Calculated properties

body-centered cubic molybdenum, ε_biax = -1.5% in the (111) plane by r2SCAN-L -> volume per atom 15.6 Å3/atom; vs observed: unstrained Mo (Im-3m): volume 15.59 Å³/atom (diffraction)
Cs2GeClBr3 (space group #71), ε_biax = -3% in the (001) plane by HSE06 hybrid DFT -> calculated Eg^dir 1.661 eV, reciprocal of the direction-averaged inverse hole effective mass 0.157 mₑ, strain energy Es 10.33 meV/atom, average in-plane stress (tensile positive) -1.530 GPa
Mg2Hg2ZnSe5 (space group R3m) by PET-OMat-S (machine-learned potential) -> E_form -0.70 eV per atom
TiWSi2C4 (space group #156), P3m1-ordered, unlike-pair fraction 30% by DFT (PBEsol) -> volume per atom 11.5 Å3/atom
YLaSi2O7 (space group #15), C2-ordered, unlike-pair fraction 33% by SCAN (remark: doubtful: it includes the strain energy of another functional's geometry) -> energy relative to the C2 ordering with 100% unlike pairs 22.13 meV/atom
SnInAu6 (space group #65), sheared by +2.25% between the [100] and [010] axes by r2SCAN meta-GGA (remark: doubtful: two programs disagree under PBEsol) -> real part of the complex refractive index at 193 nm 1.192
Ga4AgCuNi6 (space group #139), ε_biax = +3% in the (100) plane by HSE06 hybrid DFT -> electronic density of states near the Fermi level (within about 0.4 eV) 0.335 states/eV per atom, strain energy Es 15.81 meV/atom, average in-plane stress (tensile positive) 6.380 GPa
Pt10Mn (space group #12) by PET-OMat-S (machine-learned potential) -> E_form -0.14 eV per atom
SnAl4Co5 (space group #123) by r2SCAN meta-GGA -> volume per atom 12.0 Å3/atom
niobium monophosphide (NbP) (space group #109) by rev-vdW-DF2 -> bulk elastic modulus 189 GPa; vs observed: bulk modulus 207 GPa (synchrotron XRD in a diamond anvil cell)
Zn3Cu2Ni3 (space group #71) by DFT (PBEsol) -> volume per atom 11.5 Å3/atom
Li7Ag2 (space group P-31m) by MACE-MPA-0 (machine-learned potential) -> bulk elastic modulus 26 GPa
GeSi3O8 (space group Cmmm) by GW (G₀W₀@r2SCAN) -> calculated Eg^dir 7.038 eV
Zn4RuLa (space group #216) by r2SCAN meta-GGA -> electronic density of states near the Fermi level (within about 0.2 eV) 0.577 states/eV per atom
NiSiS2Se (space group #12) by rev-vdW-DF2 -> volume per atom 20.6 Å3/atom
manganese disulphide (MnS2) (space group #164), biaxially strained by +3.6% in the (0001) plane, cell otherwise fixed by rev-vdW-DF2 -> calculated energy gap 0.00 eV; vs observed: unstrained MnS2 (Pa-3): band gap 2.0 eV (approximate value quoted from Zhou et al.)